Simulation summary

AgOF (C2/m), (010) slab, 7.2 Å film by HISS (remark: doubtful: the cells may be in different spin or electronic states, so their differences needn't come from the stated change) → computed smallest direct gap 1.295 eV
SrHOCl (P6_3mc) by DFT-HSE06 → computed smallest direct gap 6.549 eV
Y2PbTe4 (C2/m) by DFT-HSE06 → computed smallest direct gap 1.588 eV
KTaN2 (I-42d) by DFT-r2SCAN → computed smallest direct gap 3.071 eV; vs experiment: KTaN2 (Pbca): band gap 2.5 eV (powder, diffuse reflectance)
In3As2Sb (Cmc2_1), (110) slab, 13.0 Å film by DFT-HSE06 → computed smallest direct gap 1.215 eV
ordered In0.75Al0.25As0.5Sb0.5 (P3m1), (11-20) slab, 10.9 Å film by HISS+SOC → computed smallest direct gap 1.434 eV
MgSbSe2Br, (110)-oriented film, about 11 Å thick (on the ordered crystal's own axes), with I for the outermost Br by HISS+SOC → computed smallest direct gap 2.540 eV
Cd3SeTe2 (Cc), (010) slab, 13.5 Å film by DFT-HSE06 → computed smallest direct gap 1.896 eV
ordered Ba0.25Sr0.75S (P4/mmm), (110) slab, 12.2 Å film by DFT-PBEsol → computed smallest direct gap 2.136 eV
SrHgPb (P6_3mc), (11-20) slab, 5.0 Å film by DFT-HSE06 → computed smallest direct gap 0.460 eV
InSe3 (P1), nanosheet, 1 layer by optB88-vdW → computed smallest direct gap 0.937 eV
In5PAs4 (Imm2) by GW (G0W0@r²SCAN) → computed smallest direct gap 0.525 eV
SrAlSiH (P3m1) by DFT (LDA) → computed smallest direct gap 1.269 eV
BaScAuTe3 (P2_1/m), (001) slab, 9.6 Å film by DFT (LDA) → computed smallest direct gap 0.663 eV
Cd2SnO4 (cadmium stannate) (C2/m), (010) slab, 8.2 Å film by HISS+SOC → computed smallest direct gap 3.016 eV
K2Na2ThO4 (C2/m), (001) slab, 14.2 Å film by DFT-HSE06 → computed smallest direct gap 2.645 eV
ordered WSe0.5Te1.5 (P2_1/m) by vdW-DF2 → computed smallest direct gap 0.796 eV
LaTl5S4 (C2/m) by DFT-HSE06 → computed smallest direct gap 1.954 eV
Hg2ZnSTe2 (I-4m2), (100) slab, 6.5 Å film by r²SCAN+D3(BJ)-ATM → computed smallest direct gap 0.989 eV
ordered Cd0.6Hg0.4S0.8Se0.2 (I-4m2), (100) slab, 4.2 Å film by DFT-PBEsol → computed smallest direct gap 1.450 eV
BaAgInP2 (C2/m), (001) slab, 9.1 Å film by r²SCAN+D4 → computed smallest direct gap 0.728 eV
WSb2S (C2/m), (010) slab, 4.8 Å film by DFT-r2SCAN → computed smallest direct gap 0.581 eV
MgAs2O6 (P-31m), (11-20) slab, 7.2 Å film by DFT-HSE06 → computed smallest direct gap 3.889 eV
Ca2PbBr6 (C2/m), nanosheet, 2 layers by HISS+SOC → computed smallest direct gap 4.165 eV
KLi2AsBr6 (R-3) by HSE03 → computed smallest direct gap 3.891 eV
RbGeF2Cl (P2_1/m), (010) slab, 15.0 Å film by DFT-r2SCAN → computed smallest direct gap 3.979 eV
CoPS (cobalt phosphosulfide) (P2_1/c), (110) slab, 11.3 Å film by DFT-HSE06 → computed smallest direct gap 0.625 eV
scheelite YLF, (001) slab, 10.7 Å film by DFT-r2SCAN → computed smallest direct gap 7.932 eV; vs experiment: bulk LiYF4 (I41/a): band gap 10.48 eV
ordered CdSn0.5Ge0.5As2 (I-42m), (100) slab, 11.8 Å film by DFT-r2SCAN → computed smallest direct gap 0.518 eV
YNbO4 (yttrium niobate) (P2/c) by DFT-r2SCAN → computed smallest direct gap 4.167 eV; vs experiment: YNbO4 (C2/c): optical gap 4.4 eV (luminescence excitation spectrum)
ordered Mg0.5Cd0.5S0.75Te0.25 (R3m), (11-20) slab, 6.3 Å film by DFT-r2SCAN → computed smallest direct gap 2.348 eV
Ag2GeSSe2 (Cmc2_1) by DFT-PBEsol → computed smallest direct gap 0.411 eV